DFT results

CP₄Zr₄ [#139], in the unit cell of Zr₄CAs₄ | HSE06+D3(BJ) (remark: doubtful: the step to a band edge, which was taken from another method's bands, may not hold here) | calculated energy gap: 0.00 eV
GeNi₂Pt₂Si₃ [#99], (001) biaxial strain, ε = +1% | PBE | cell parameter a: 3.392 Å | unit-cell edge length c: 9.753 Å | crystal density: 9.833 g/cm³ | average nearest-neighbour interatomic distance: 2.341 Å | smallest first-neighbour distance of platinum: 2.395 Å | longest Pt bond length in the first coordination shell: 2.983 Å
CuGe2Sn3O6 [P4mm] | LDA | magnetic moment per atom: 0.00 Bohr magnetons per atom
YSc2In2N5 [Immm] | PBE (remark: doubtful) | mean clamped-ion dielectric constant: 10.19 | long-wavelength refractive index n∞ averaged over polarisation directions: 3.192
calcium phosphide (Ca₃P₂) [#164], +2% axial strain along [112̄0] at fixed cross-section | PET-OMat-S (machine-learned potential) | elastic strain energy: 2.533 meV atom⁻¹ | uniaxial stress σ (positive in tension): 1.515 GPa
ordered WSe₀.₅Te₁.₅ [#187] | PBE0@PBE | calculated energy gap: 1.47 eV
molybdenum tungsten oxide (MoWO₅) [#107], at p = 9 GPa | PBE | electronic DOS in a window of about ±0.2 eV centered on the Fermi energy: 0.396 states/eV per atom
Pb3CdSn2S6 [Cmmm] | r2SCAN | cell parameter a: 5.876 Å | lattice constant b: 17.41 Å | unit-cell edge length c: 5.874 Å | crystal density: 6.432 g/cm³ | average nearest-neighbour interatomic distance: 2.810 Å | smallest first-neighbour distance of lead: 2.858 Å
lithium titanium tungsten oxide (Li₂TiWO₆) [#146] | PET-OMAD-S (machine-learned potential) | bulk modulus B: 117 GPa
MnFePtNi [Pmmm] | PBEsol (remark: not the ground state) | magnetic moment per atom: 1.37 Bohr magnetons per atom
wurtzite GaP [#186] | SCAN | Debye temperature from elastic constants: 444.8 K; vs measured: GaP (sphalerite, F-43m): Debye temperature 446 K
Sn3SiSe8 [P-3m1], -0.75% biaxial strain in the (0001) plane | GLLB-SC | calculated energy gap: 0.90 eV
zinc gallium aluminum oxide (Zn₂GaAl₃O₈) [#166] | PBE (remark: doubtful: it includes the strain energy of another functional's geometry) | heat of formation: -2.51 eV atom⁻¹
TaNbO4 [Cmmm] | SevenNet-0 (machine-learned potential) | V/N: 12.1 Å³ per atom
YNbCoAu [Amm2], +1.5% uniaxial strain along [001], other dimensions held | r2SCAN | average nearest-neighbour interatomic distance: 2.666 Å | smallest first-neighbour distance of yttrium: 2.647 Å | longest Y bond length in the first coordination shell: 2.852 Å
ordered Mg₀.₄Zn₀.₆O [#8], (001) biaxial strain, ε = -1.2% | rigid-ion Morse (force field) | V/N: 11.8 Å³ per atom
sodium lithium iron oxide (NaLi₂FeO₃) [#136] | PBE+U | cell parameter a: 9.167 Å | unit-cell edge length c: 3.881 Å
AsGaIn₂Sb₂ [#44] | PET-OMat-S (machine-learned potential) | softest optical mode frequency at q = 0 (negative if unstable): 41.83 cm^-1
gamma-Ge3N4 [Fd-3m] | LDA (remark: doubtful) | hole eff. mass (directional harmonic avg.): 0.756 m_0
KMgLuN2 [P-4m2], at 3 GPa | HSE06@PBE | calculated lowest direct band-gap energy E_dir: 3.231 eV
potassium tantalum oxide (KTaO₃) [#221], (001) biaxial strain, ε = +0.8% | PBE0@PBE | calculated lowest direct band-gap energy E_dir: 5.154 eV; vs measured: unstrained KTaO3 (Pm-3m): smallest direct gap 4.15 eV (295 K, spectroscopic ellipsometry)
HfWO4 [Pc], -1.6% biaxial strain in the (010) plane | PBE | V/N: 11.0 Å³ per atom
lanthanum scandium aluminum oxide (La₂ScAlO₆) [#123] | HSE06 | calculated lowest direct band-gap energy E_dir: 4.356 eV
cesium lutetium silver iodide (Cs₂LuAgI₆) [#225], shear strain of +0.75% between the [110] and [001] directions | MACE-MPA-0 (machine-learned potential) | elastic strain energy: 0.052 meV atom⁻¹ | stress in shear: 0.050 GPa